| crystal | space group | system | functional | average volume per atom [Å3/atom] | experiment |
|---|---|---|---|---|---|
| ZrRh3B2 (zirconium rhodium boride) | P6/mmm | - | SevenNet-l3i5 (machine-learned potential) | 12.9 | - |
| LaRhGe3 (lanthanum rhodium germanide) | I4mm | +1.5% isotropic strain within the (110) plane | DFT (PBEsol) | 19.8 | - |
| AuTlNP | R3m | under an applied pressure of 3 GPa | r2SCAN meta-GGA | 19.2 | - |
| soda niter (NaNO3) | - | under an applied pressure of 6 GPa | r2SCAN meta-GGA | 10.6 | NaNO3 (R-3c) at ambient pressure: volume 12.69 Å³/atom (diffraction) |
| TiSiO4 | Pmma | - | vdW-DF-cx | 20.8 | - |
| InGaMgO4 (indium gallium magnesium oxide) | R3m | uniaxial strain ε = -0.5% along [0001] | DFT (PBEsol) | 11.7 | - |
| La2VOs2B2 (lanthanum vanadium osmium boride) | C2/c | - | DFT (PBE) | 16.9 | - |
| ZrRuPtSi2 (zirconium ruthenium platinum silicide) | I-4m2 | - | revPBE | 15.9 | - |
| W2MoO9 (tungsten molybdenum oxide) | Cmmm | +2% isotropic strain within the (001) plane | DFT (PBE) | 15.9 | - |
| cadmoselite (cadmium(II) selenide) | - | - | revPBE+D3 | 28.0 | volume 28.05 Å³/atom (diffraction) |
| NbO (niobium(II) oxide) | Pm-3m | - | DFT (PBEsol) | 12.3 | volume 12.44 Å³/atom (diffraction) |
| SnSi4C5 | I-4m2 | under an applied pressure of 15 GPa | GFN1-xTB (tight binding) | 10.9 | - |
| tetragonal yttrium oxide chloride | - | - | r2SCAN+rVV10 | 16.7 | volume 16.75 Å³/atom (diffraction) |
| CsLi3S2 (cesium lithium sulfide) | P-3m1 | +1% isotropic strain within the (0001) plane | r2SCAN meta-GGA | 32.4 | - |
| ZrRuN2 (zirconium ruthenium nitride) | R-3m | - | r2SCAN meta-GGA | 10.6 | - |
| LiCuBi2S6 (lithium copper bismuth sulfide) | R3 | +2.4% isotropic strain within the (0001) plane | DFT (PBE) | 23.1 | - |